crystal & space group & system & method & remark & result & experimental value \\
\hline
Ti & P6/mmm & -2.4% uniaxial strain along [1-100] & spline MEAM (force field) & - & average volume per atom 17.1 Å³/atom & unstrained Ti (P63/mmc): volume = 17.66 Å³/atom (diffraction) \\
CrSi2 & I4/mmm & - & DFT-r2SCAN & - & cell length a 3.054 Å; unit cell dimension c 7.471 Å; theoretical density 5.157 g/cm^3; mean nearest-neighbour distance 2.446 Å & CrSi2 (C40, P6222): density = 5 g/cm³ (pycnometry) \\
SiSe$_2$ & P-3m1 & - & HSE06+D3 & - & average volume per atom 21.6 Å³/atom & SiSe2 (Ibam): volume = 28.25 Å³/atom (diffraction) \\
SnTi$_2$S$_2$Se$_4$ & P3m1 & - & rVV10 & without LO-TO splitting & top zone-centre optical mode 324 cm-1 & - \\
intermetallic HfAl$_2$ & P6/mmm & - & vdW-DF3-opt2 & without LO-TO splitting & top zone-centre optical mode 404 cm-1 & - \\
Cu$_2$AlGaTe$_4$ (copper aluminum gallium telluride) & I-4 & - & DD-RSH-CAM & - & theoretical min. direct gap 1.883 eV & Cu2AlGaTe4 (alloy, I-42d): band gap = 1.42 eV (nanostructure) \\
HgAu$_2$SiS$_3$Te & Cm & - & DFT-r2SCAN & doubtful & CBM effective mass 0.48 m0 & - \\
Hg$_3$SSe$_2$ & C2/c & - & PET-OMat-S (machine-learned potential) & without LO-TO splitting & top zone-centre optical mode 322 cm-1 & - \\
intermetallic TiAgCu & I4mm & - & DFT-HSE06 & - & bulk modulus B 122 GPa & - \\
intermetallic RuCuAl$_6$ & Cmmm & - & PET-OMAD-S (machine-learned potential) & without LO-TO splitting & top zone-centre optical mode 374 cm-1 & - \\
A15 SnV$_3$ & - & (001) in-plane biaxial strain of -0.5% & DFT (LDA) & - & average DOS within approximately ±0.2 eV of the Fermi level 1.558 states/eV per atom; strain energy -0.313 meV/atom; direction-averaged in-plane stress σ$_{ip}$ (positive for tension) -0.119 GPa & - \\
MgHf$_3$N$_4$ (magnesium hafnium nitride) & Pm-3m & - & HSE12s & - & bulk modulus B 270 GPa & - \\
RuAsP & Pmn2$_1$ & (001) in-plane biaxial strain of +1% & DFT-HSE06 & - & theoretical band gap 0.99 eV & unstrained RuAsP (phase not stated): band gap = 0.8 eV \\
intermetallic ScCo$_2$Ag & P4/mmm & - & RPA@PBEsol & doubtful: it includes the strain energy of another functional's geometry & heat of formation 0.04 eV/atom & - \\
Si$_2$Br & R-3m & - & rev-vdW-DF2 & without LO-TO splitting & top zone-centre optical mode 508 cm-1 & - \\
Pt$_3$Se$_2$ (platinum selenide) & R32 & - & N12 & - & average DOS within approximately ±0.2 eV of the Fermi level 0.381 states/eV per atom & - \\
Cd$_2$MgSe$_3$ (cadmium magnesium selenide) & Imm2 & - & DFT-r2SCAN & - & average volume per atom 27.9 Å³/atom & - \\
trigonal Se & P3$_1$21 & +1.12% [0001]/[1-100] shear strain & PET-MAD-S 1.6+D3(BJ) (machine-learned potential) & without LO-TO splitting & top zone-centre optical mode 221 cm-1 & unstrained Se (trigonal selenium, P3121): highest zone-centre phonon = 237 cm⁻¹ (single crystal, A1, Raman) \\
zinc-blende AlAs & F-43m & +0.5% biaxial strain in the (111) plane & DD-r2SCANH & - & theoretical min. direct gap 3.023 eV & unstrained AlAs (zinc blende, F-43m): smallest direct gap = 3.03 eV (300 K) \\
layered RhLiO$_2$ & - & - & ωB97X & - & theoretical band gap 8.78 eV & - \\
FeCaOS & P2$_1$ & - & HISS & - & largest local spin magnetic moment μ$_{spin}$ 3.367 μ_B & - \\
Mg2Y3Al & P-3m1 & - & DFT-HSE06 & - & theoretical band gap 0.00 eV & - \\
AlB2-type YSi$_2$ & - & uniaxial [1-100] strain of +1.2% & DFT (LDA) & doubtful & strain energy -1.467 meV/atom & - \\
PbSnGe$_4$S$_2$Te$_4$ & Cm & (001) in-plane biaxial strain of +3% & DFT-HSE06 & - & cell length a 23.66 Å; unit-cell edge length b 4.290 Å; unit cell dimension c 7.094 Å; theoretical density 5.830 g/cm^3; mean nearest-neighbour distance 2.763 Å; distance from tin to the closest atom in its first coordination shell 2.621 Å & - \\